Calculated properties

In$_2$SiS$_3$ (P$\bar{1}$) / rVV10 / cell length a: 6.481 Å / unit-cell edge length b: 6.710 Å / length of lattice vector c: 8.291 Å
MgRuO$_4$, (001)-oriented film, ~10 Å thick, indexed on the ordered crystal's axes, outermost O replaced by S / DFT (PBEsol) / spin polarization P close to the Fermi level: 9.57 % / largest atomic spin magnetic moment: 1.057 μB
NbW$_2$Mo$_5$ (I4/mmm), neutral molybdenum-on-niobium antisite defect (MoNb), 32-atom simulation cell / DFT (PBEsol) / density of electronic states g(E) within roughly 0.4 eV on either side of the Fermi level: 0.532 states/eV per atom
Ba$_2$Sr$_2$Zn, (001)-oriented film, ~13 Å thick, indexed on the ordered crystal's axes, outermost Sr replaced by Eu / r2SCAN meta-GGA / density of electronic states g(E) within roughly 0.2 eV on either side of the Fermi level: 0.959 states/eV per atom / spin polarization P close to the Fermi level: 38.65 % / largest atomic spin magnetic moment: 7.393 μB
Pt$_4$Pd$_5$In$_4$ (P$\bar{1}$), neutral palladium-on-platinum antisite defect (PdPt) (site 1 of 2), 26-atom simulation cell / r2SCAN meta-GGA / density of electronic states g(E) within roughly 0.4 eV on either side of the Fermi level: 0.396 states/eV per atom
TiCoSi (Pnma) / OFR2 / density of electronic states g(E) within roughly 0.4 eV on either side of the Fermi level: 0.743 states/eV per atom
SrCa$_2$LaRu (P4/mmm), neutral lanthanum vacancy (VLa), relative to the pure elements, supercell of 30 atoms / r2SCAN meta-GGA / E$_{form}$: 2.29 eV
Pd$_2$InSb (P$\bar{6}$m2), gallium incorporated on the antimony sublattice (GaSb), on 1 of 8 sublattice sites / r2SCAN meta-GGA / cell length a: 4.078 Å / length of lattice vector c: 5.561 Å / average distance from the impurity site to the 6 nearest atoms: 2.664 Å / volumetric strain based on volume per atom: -1.004 %
MgLa$_2$CBi (P4/mmm), cadmium incorporated on the magnesium sublattice (CdMg), on 1 of 6 sublattice sites / r2SCAN meta-GGA / cell length a: 5.348 Å / length of lattice vector c: 4.462 Å / average distance from the impurity site to the 2 nearest atoms: 2.301 Å / volumetric strain based on volume per atom: 0.097 %
Ti$_2$Nb (I4/mmm), (001) surface, t$_{film}$ = 13.1 Å / DFT (PBEsol) / work function Φ: 3.42 eV
V$_5$Ru$_2$Fe (I4/mmm) / DFT (PBEsol) / computed band gap: 0.00 eV
Ca$_4$Ag$_2$ZnGa (R$\bar{3}$m), (11$\bar{2}$0) surface, t$_{film}$ = 12.8 Å / DFT (PBEsol) / computed band gap: 0.00 eV
Heusler MnCo2Si (Fm-3m), As substituting for Si, 1 in 8 / HSE06 hybrid DFT (remark: doubtful: it includes the strain energy of another functional's geometry) / ΔE$_{sub}$: 0.51 eV
In$_2$HfO$_5$ (Cmcm), (001) surface, t$_{film}$ = 5.4 Å / HISS+SOC / ionization energy: 6.84 eV
PbCuF$_4$ (C2/m), (010) surface, t$_{film}$ = 5.7 Å / HSE06 hybrid DFT / net spin moment: 0.17 μB per atom
BaGaSbF (P4/nmm), (101) surface, t$_{film}$ = 8.3 Å / optB86b-vdW / computed minimum vertical band gap: 0.750 eV
YCuF$_6$ (R$\bar{3}$) / r2SCAN meta-GGA / cell length a: 5.180 Å / length of lattice vector c: 14.19 Å
Ga$_2$BN$_2$As (Imm2) / vdW-DF-cx (remark: doubtful) / harmonic average of the effective mass of holes over crystal directions: 0.243 m₀
NbCoP (P31m), neutral Nb vacancy, 27-atom cell, from the pure elements / r2SCAN+rVV10 / E$_{form}$: 1.67 eV
V$_3$Mo$_2$Ru (Cmmm), (010) surface, t$_{film}$ = 6.4 Å / SG4 / work function Φ: 4.63 eV
PtNi$_2$Al$_3$ (Pmmm), silicon incorporated on the aluminum sublattice (SiAl) (next to 6 Al, 6 Ni and 2 Pt), on 1 of 12 sublattice sites / r2SCAN+SOC (remark: doubtful: it includes the strain energy of another functional's geometry) / ΔE$_{sub}$: 0.75 eV
CoPdNi$_2$ (P4/mmm), (110) surface, t$_{film}$ = 5.4 Å / HSE06 hybrid DFT (remark: doubtful: it includes the strain energy of another functional's geometry) / specific surface energy: 1.12 J/m2
CdZnSSe (Pmn21) / HISS / computed band gap: 2.66 eV [observed: Cd0.5Zn0.5S0.5Se0.5 (wurtzite, P63mc): band gap 2.45 eV (film, 300 K, optical transmission)]
CoRhNi$_6$Cu$_6$ (Pm) / PET-OMat-S (machine-learned potential) / Voigt–Reuss–Hill shear modulus: 73.47 GPa / aggregate Young's modulus Y (VRH): 192.1 GPa / maximum zone-centre vibrational frequency of the computational cell: 287.3 1/cm / ΔE$_{mix}$ vs. R3m CoNi$_3$Cu$_3$ and R3m RhNi$_3$Cu$_3$: -5.229 meV atom⁻¹ / Poisson's ratio (Voigt–Reuss–Hill average): 0.307 / longitudinal sound velocity v$_l$ (polycrystalline): 5.336 km/s
Ba$_2$PtAuAl$_4$, (010)-oriented film, ~8 Å thick, indexed on the ordered crystal's axes, outermost Al replaced by In / HSE06 hybrid DFT (remark: doubtful: this k-mesh is coarse for a metal) / work function Φ: 3.66 eV
Y$_6$AsP$_4$Bi (C2/m) / PET-OMAD-S (machine-learned potential) / ΔH$_f$: -1.51 eV/atom
β-germanium nitride / MVS / computed largest energy gap near the Fermi level: 3.237 eV / computed HOMO-LUMO gap: 3.237 eV
Fe$_5$Sn (P$\bar{3}$m1), (10$\bar{1}$0) surface, t$_{film}$ = 14.2 Å / DFT (PBEsol) / specific surface energy: 2.38 J/m2
Al$_2$SiS (I$\bar{4}$2d), (110) surface, t$_{film}$ = 7.8 Å / SCAN+rVV10 / ionization energy: 5.26 eV
ZrPd$_2$In, (110)-oriented film, t ≈ 9 Å, outermost In atoms replaced with Sn / r2SCAN meta-GGA / computed band gap: 0.00 eV
copper gallium telluride (P3m1) / r2SCAN meta-GGA / cell length a: 4.266 Å / length of lattice vector c: 7.000 Å
MnPt$_5$As (P4/mmm) / DFT (PBEsol) (remark: doubtful) / magnetocrystalline anisotropy energy (MAE, easy axis positive): -0.142 meV atom⁻¹ / magnetocrystalline anisotropy energy per unit volume (positive values favor an easy axis): -1.469 MJ/m³